HSE12s run on Sr2GeO2S2 [C2/m, No. 12], lattice fixed to that of Sr2SnO2S2 finished: calculated direct band gap = 3.170 eV
r²SCAN run on Ga2AlN3 [P3m1, No. 156], under biaxial strain of +2% in the (0001) plane, other dimensions fixed finished: calculated direct band gap = 2.676 eV [experimental value: Ga2AlN3 (alloy, P63mc): band gap = 4.09 eV (film, photoluminescence peak)]